Computed values

compound, symmetry, system, expt., theory, result
triclinic CuAl3O6, P-1, -, -, DFT (r2SCAN), magnetic moment per atom 0.00 μB/atom
trigonal Na2Th2In2N, P-3m1, -, -, r2SCAN+rVV10, mass density 6.61 g/cm^3; energy of cohesion 4.11 eV/atom; DOS at the Fermi level 0.705 per eV per atom
orthorhombic CuAlTe2, Pmc21, -, "CuAlTe2 (I-42d): band gap = 2.06 eV; CuAlTe2 (chalcopyrite, I-42d): density = 5.5 g/cm³", hybrid DFT (HSE06), calculated minimum vertical gap between the valence and conduction bands 1.72 eV; mass density 5.19 g/cm^3; E_compound − E_competing phases 11 meV/atom
tetragonal Mn3Co4Al (001) surface, I4/mmm, -, -, DFT (r2SCAN), E_surf 2.22 J m-2
orthorhombic CdTe, Pbca, -, CdTe (F-43m): formation enthalpy = -24.3 kcal/mol (298 K), r2SCAN+rVV10, heat of formation -0.47 eV/atom
monoclinic Gd2MgGeO6 (112) surface, P21/c, -, -, DFT (r2SCAN), ionization potential (IP) 6.33 eV
trigonal Ba3MgZn2O6, P3112, -, -, DFT (r2SCAN), bulk modulus 91 GPa
monoclinic Ba2PaSb3, C2/m, -, -, r2SCAN+rVV10, mean atomic volume 37.8 Å3/atom
HfSi5N8, Cmc21, -, -, hybrid DFT (HSE06), mean atomic volume 11.1 Å3/atom
NiIr2Pt6, Immm, "(031) surface, slab: large", -, DFT (r2SCAN), meta-GGA (r2SCAN) adsorption energy for *H -0.70 eV; meta-GGA (r2SCAN) adsorption energy for *O 0.45 eV; r2SCAN adsorption energy of H relative to that of O -1.15 eV
rhombohedral LaInO3, R3c, -, -, DFT (r2SCAN), mass density 7.01 g/cm^3; E_compound − E_competing phases 33 meV/atom; energy of cohesion 5.74 eV/atom
WPt3, P-3m1, -, -, DFT (r2SCAN), heat of formation -0.16 eV/atom
rhombohedral La3BiO6, R-3, -, -, DFT (r2SCAN), formation energy of a surface O vacancy 3.55 eV
hexagonal Zr2CO, P63/mmc, -, -, DFT (r2SCAN), mean atomic volume 12.7 Å3/atom
cubic BaPbAlSbO6, F-43m, -, -, DFT (r2SCAN), mass density 7.92 g/cm^3; E_compound − E_competing phases 77 meV/atom; energy of cohesion 5.05 eV/atom
hexagonal ScPtAl, P63/mmc, -, -, DFT (r2SCAN), "rms electron velocity at the Fermi level 6.68 10⁵ m/s; intraband plasma frequency for a-axis polarisation 4.61 eV; ω_p,b 4.61 eV; intraband plasma frequency for c-axis polarisation 6.07 eV"